Calculated properties

PW91 gives the (10-10) face of wurtzite ZnO (thickness t = 11.2 Å) an E_vac − E_CBM of 4.99 eV. Experiment gives it an electron affinity of 4.6 eV (single crystal, (10-10) face, sputtered and annealed, extrapolated to time zero after annealing, ARUPS). HSE06@PBE gives the (001) face of stishovite (SiO2) (thickness t = 6.7 Å) a theoretical energy gap of 4.36 eV. Experimentally, bulk SiO2 (P42/mnm) has an optical gap of 8.75 eV (single crystal, 290 K, optical absorption threshold). SCAN predicts that the (110) face of OsCaSrH6 (No. 216) (thickness t = 10.4 Å) has a theoretical energy gap of 2.28 eV. PBEsol+D3 predicts that MgGeN2 (No. 156) has a B_0 of 132 GPa. r2SCAN+SOC gives Sn2Cu3Ag3 (No. 6) an average DOS within approximately ±0.4 eV of the Fermi level of 0.234 states/eV per atom. DFT-PBEsol gives NbK6SbSe8 (No. 146) an electron effective mass m* of 0.49 m₀. DFT (LDA) gives Al3InP2Sb2 (No. 25) a formation energy from the elements of -0.26 eV/atom. PBE+D3(BJ) predicts that a sheet of 3R-WS2 (R3m) (2 layers) has an energy of cleavage of 0.57 J/m2. DFT (LDA) predicts that a neutral vacant antimony site (site 4 of 6) in Al3Ga4InSb6As2 (No. 6) (32-atom host supercell, chemical potentials taken from the elemental phases) (remark: doubtful: it includes the strain energy of another functional's geometry) has an energy of formation of 3.11 eV. DFT-PBEsol predicts that a (001)-cut slab of HfO2 (thickness ≈ 8 Å, Zr substituted for the outermost Hf) has an E_vac − E_CBM of 2.04 eV. DFT-PBEsol predicts that a neutral vacant germanium site in GeSiN2O (No. 8) (simulation box of 30 atoms) has a total magnetic moment per cell of 4 μ_B. SCAN predicts that an arsenic-on-selenium substitution (next to 3 Sb) in GeSb2Se4 (No. 160) (1 out of 16) (remark: doubtful: it includes the strain energy of another functional's geometry) has a substitution energy E_sub of 0.52 eV.